* Ir4Ga3Si (P4/mmm): hybrid DFT (HSE06) theoretical E_gap 0.0 eV
* GaO4Ta (F-43m): HSE12 theoretical E_gap 6.8 eV; vs measured: GaO4Ta (P2/c): band gap = 4.61 eV (powder, diffuse reflectance)
* Cl2IMg3N (Pm): DFT (r2SCAN) theoretical E_gap 2.9 eV
* C2SiTi (P-4m2), -1% uniaxial strain along [001]: hybrid DFT (HSE06) theoretical E_gap 1.1 eV
* Al3W2V (P4/mmm), on the lattice of Ta3W2V: DFT (PBEsol) theoretical E_gap 0.0 eV
* Ga2HgSeTe3 (P1): DFT (PBEsol) theoretical E_gap 0.7 eV
* ordered MgSe0.5Te0.5 (R-3m): rMS-RPBEl theoretical E_gap 0.9 eV
* Pb (Fm-3m): hybrid DFT (HSE06) theoretical E_gap 0.0 eV; vs measured: band gap = 0 eV (a metal, no gap)